Simulation summary

Within PBEsol+D3(BJ), Cs6RbKAu4P4 (Cm) is found to have a calculated band gap of 0.75 eV. the (010) Sr2Ag2ZrS5 surface (C2/m) (5.8 Å thick layer) was studied in HISS, where its calculated band gap equals 1.30 eV. Within PBEsol, the (10-11) surface of ScFe6Ge6 (P6/mmm) (11.3 Å film) (remark: not the ground state) is found to have a calculated band gap of 0.00 eV. the (100) RbLi2F3 surface (I4/mmm) (3.9 Å thick layer) was studied in WC, where its calculated band gap equals 5.74 eV. SrAg2GeS4 (I222) was studied in PBEsol, where its calculated band gap equals 0.32 eV. As measured, SrAg2GeS4 (tetragonal Ag2BaGeS4 type, I-42m) has a band gap of 1.73 eV (powder, diffuse reflectance). Within HISS, the (100) Mg2ZnN2 surface (C2/m) (18.5 Å thick layer) is found to have a calculated band gap of 2.23 eV. ScAgSe2 (P-3m1) was studied in HSE06, where its calculated band gap equals 1.58 eV. AgAlSTe (Cc) was studied in HSE06, where its calculated band gap equals 2.43 eV. Within HSE06, the (110) surface of YZr4Ru5 (P4/mmm) (6.9 Å film) is found to have a calculated band gap of 0.00 eV. the (11-20) K2CuCoH6 surface (P-3m1) (8.3 Å thick layer) was studied in HSE06, where its calculated band gap equals 2.17 eV. Within r2SCAN+D3(BJ), ScSbSe2Te (Cm) is found to have a calculated band gap of 0.42 eV. the (110) TaRuCoZn surface (F-43m) (4.2 Å thick layer) was studied in PBEsol, where its calculated band gap equals 0.00 eV. the (110) MgYCu2 surface (Fm-3m) (11.6 Å thick layer) was studied in HSE06, where its calculated band gap equals 0.00 eV. Within LDA, SnHgSe2 (R3m) is found to have a calculated band gap of 0.33 eV. Within evGW@r2SCAN, In4AlP3SbAs (Cm) is found to have a calculated band gap of 1.04 eV. Within r²SCAN, YNi4Ge (Cmmm) is found to have a calculated band gap of 0.00 eV. Np4As3P (Im-3m) was studied in HSE06, where its calculated band gap equals 0.00 eV. Within r2SCAN+rVV10, InMnVF6 (P312) (remark: doubtful: the cells may differ in a second way, such as a distortion that only some of them made, so their differences needn't come from the stated change) is found to have a calculated band gap of 0.00 eV. Within LDA, PbGaF5 (C2/c) is found to have a calculated band gap of 4.06 eV. Within HSE06, the (110) V2MoCr surface (P4/mmm) (4.2 Å thick layer) is found to have a calculated band gap of 0.00 eV. In7GaSe5S3 (Pm) was studied in HISS, where its calculated band gap equals 1.73 eV. the (101) ScZrSe surface (P4/nmm) (10.4 Å thick layer) was studied in TM, where its calculated band gap equals 0.00 eV. A sheet of Zr2VTe6 (C2/m) (2 monolayers) was studied in LDA, where its calculated band gap equals 0.00 eV. Within HSE06, the (11-20) RbK5P2 surface (P3m1) (8.5 Å thick layer) is found to have a calculated band gap of 0.25 eV.